crystal  space group  case  method  result  experiment
CsLiPb2Cl6  P4/mmm  -  DFT (LDA)  lattice constant a 5.496 Å; lattice constant c 11.02 Å; density 3.825 g/cm³; mean distance to the nearest neighbour 2.968 Å  -
cubic V₂MnCo₃Ga₂  Pn-3m, #224  -  DFT-PBE  lattice constant a 5.756 Å  -
rhombohedral Ba₆Mn₅O₁₅  R3, #146  -  PBE+U  lattice constant a 10.13 Å; lattice constant c 13.09 Å  -
zircon-type ScPO₄  -  -1% (001) biaxial strain  DFT-PBE  lattice constant a 6.603 Å; lattice constant c 5.866 Å; density 3.634 g/cm³; mean distance to the nearest neighbour 1.651 Å; shortest distance from Sc to its first shell of neighbours 2.162 Å; longest distance from Sc to its first shell of neighbours 2.281 Å  unstrained ScPO4 (pretulite, I41/amd): density 3.71 g/cm³ (calculated from X-ray cell); unstrained ScPO4 (tetragonal, I41/amd): a = 6.578, c = 5.796 Å
Cu2In2SnSb  P-4m2  +3% biaxial strain in the (001) plane  DFT-PBEsol  lattice constant a 4.635 Å; lattice constant c 6.180 Å; density 7.468 g/cm³; mean distance to the nearest neighbour 2.783 Å; shortest distance from In to its first shell of neighbours 2.794 Å; longest distance from In to its first shell of neighbours 2.794 Å  -
L12 Fe₃Ga  -  without spin polarization  DFT-PBE  lattice constant a 3.575 Å; density 8.624 g/cm³; mean distance to the nearest neighbour 2.528 Å  Fe3Ga (Pm-3m): a = 3.679 Å (diffraction)
monoclinic TiPdSi₂  P2₁/m, #11  +1.6% (100) biaxial strain  DFT-PBE  lattice constant a 4.830 Å; lattice constant b 3.601 Å; lattice constant c 7.093 Å; density 5.675 g/cm³; mean distance to the nearest neighbour 2.441 Å; shortest distance from Ti to its first shell of neighbours 2.564 Å  -
hexagonal WS₂  P6₃/mmc, #194  +1.2% (0001) biaxial strain  PBE+D3(BJ)  lattice constant a 3.191 Å; lattice constant c 12.09 Å; density 7.725 g/cm³; mean distance to the nearest neighbour 2.415 Å; shortest distance from W to its first shell of neighbours 2.415 Å; longest distance from W to its first shell of neighbours 2.415 Å  unstrained WS2 (C7, P63/mmc): density 7.5 g/cm³; unstrained WS2 (molybdenite, P63/mmc): a = 3.145, c = 12.25 Å
monoclinic HfWTi₂Si₄  Pm, #6  +1.5% (001) biaxial strain  DFT-PBEsol  lattice constant a 5.068 Å; lattice constant b 3.739 Å; lattice constant c 6.370 Å; density 7.847 g/cm³; mean distance to the nearest neighbour 2.506 Å; shortest distance from Hf to its first shell of neighbours 2.635 Å  -
rhombohedral ordered CoGe₀.₂₅Si₀.₇₅  R3, #146  +1% axial strain in the [0001] direction  DFT-PBEsol  lattice constant a 6.253 Å; lattice constant c 7.809 Å; density 7.396 g/cm³; mean distance to the nearest neighbour 2.319 Å; shortest distance from Ge to its first shell of neighbours 2.367 Å; longest distance from Ge to its first shell of neighbours 2.762 Å  -
NiCuCd4  P6222  -  DFT-PBE  lattice constant a 5.299 Å; lattice constant c 13.66 Å  -
orthorhombic Au₄In₇Sb  Amm2, #38  -  DFT-PBEsol  lattice constant a 4.648 Å; lattice constant b 9.325 Å; lattice constant c 13.10 Å; density 10.02 g/cm³; mean distance to the nearest neighbour 2.828 Å; shortest distance from Sb to its first shell of neighbours 2.853 Å  -
orthorhombic YSc₆InN₈  Cmmm, #65  -  DFT-PBE  lattice constant a 6.491 Å; lattice constant b 9.220 Å; lattice constant c 6.494 Å; density 5.003 g/cm³; mean distance to the nearest neighbour 2.263 Å; shortest distance from Sc to its first shell of neighbours 2.204 Å  -
BiScSeTe₂  -  sheet, +4.8% uniaxial strain along the shortest lattice vector  DFT-PBEsol  lattice constant a 4.278 Å; lattice constant b 7.114 Å; mean distance to the nearest neighbour 2.874 Å; height between the outermost atoms 6.907 Å; shortest distance from Te to its first shell of neighbours 2.890 Å; longest distance from Te to its first shell of neighbours 2.980 Å  -
monoclinic Sc₄Ga₃BN₈  Pm, #6  under 6 GPa  DFT-PBE  lattice constant a 5.864 Å; lattice constant b 3.322 Å; lattice constant c 9.788 Å; density 4.457 g/cm³; mean distance to the nearest neighbour 1.882 Å; shortest distance from Ga to its first shell of neighbours 1.898 Å  -
Mo4S5Se3  P3m1  -  PBE+D3(BJ)  lattice constant a 3.195 Å; lattice constant c 24.64 Å; density 5.952 g/cm³; mean distance to the nearest neighbour 2.433 Å; shortest distance from Se to its first shell of neighbours 2.520 Å; longest distance from Se to its first shell of neighbours 2.521 Å  -
orthorhombic TaW₃S₈  Pmm2, #25  -  r2SCAN+D3(BJ)  lattice constant a 3.210 Å; lattice constant b 12.27 Å; lattice constant c 5.566 Å; density 7.494 g/cm³; mean distance to the nearest neighbour 2.413 Å; shortest distance from W to its first shell of neighbours 2.407 Å  -
rhombohedral ordered Ge₀.₇₅Si₀.₂₅  R3m, #160  -  DFT-PBEsol  lattice constant a 3.975 Å; lattice constant c 19.46 Å; density 4.603 g/cm³; mean distance to the nearest neighbour 2.419 Å; shortest distance from Ge to its first shell of neighbours 2.405 Å; longest distance from Ge to its first shell of neighbours 2.463 Å  -
TiCu  P-6m2  at 2.5 GPa  DFT-PBEsol  lattice constant a 2.629 Å; lattice constant c 4.507 Å; density 6.859 g/cm³; mean distance to the nearest neighbour 2.629 Å; shortest distance from Cu to its first shell of neighbours 2.629 Å; longest distance from Cu to its first shell of neighbours 2.717 Å  TiCu (amorphous) at ambient pressure: density 6.25 g/cm³
monoclinic Au₂PdSn  C2/m, #12  under 0.5 GPa  DFT-PBEsol  lattice constant a 5.097 Å; lattice constant b 5.089 Å; lattice constant c 5.519 Å; density 14.36 g/cm³; mean distance to the nearest neighbour 2.722 Å; mean distance from the Pd site to its 8 nearest neighbours 2.848 Å  -
Sc3TlC  Pm-3m  -  DFT-PBEsol  lattice constant a 4.503 Å; density 6.390 g/cm³; mean distance to the nearest neighbour 2.438 Å  a = 4.517 Å (cubic antiperovskite)
trigonal ordered AlTe₀.₅Se₀.₂₅S₀.₂₅  P3m1, #156  +1.6% (0001) biaxial strain  PBE+D3(BJ)  lattice constant a 3.921 Å; lattice constant c 16.27 Å; density 3.634 g/cm³; mean distance to the nearest neighbour 2.530 Å; shortest distance from Se to its first shell of neighbours 2.509 Å; longest distance from Se to its first shell of neighbours 2.509 Å  -
rhombohedral GaVGe₂  R3m, #160  under 1 GPa  PBE+D3(BJ)  lattice constant a 2.802 Å; lattice constant c 28.43 Å; density 6.855 g/cm³; mean distance to the nearest neighbour 2.695 Å; shortest distance from Ge to its first shell of neighbours 2.665 Å; longest distance from Ge to its first shell of neighbours 3.214 Å  -
monoclinic PtCu₃Al₆  Pm, #6  -  DFT-PBEsol  lattice constant a 5.020 Å; lattice constant b 4.152 Å; lattice constant c 7.167 Å; density 6.088 g/cm³; mean distance to the nearest neighbour 2.468 Å; β of the conventional cell 90.33 °  -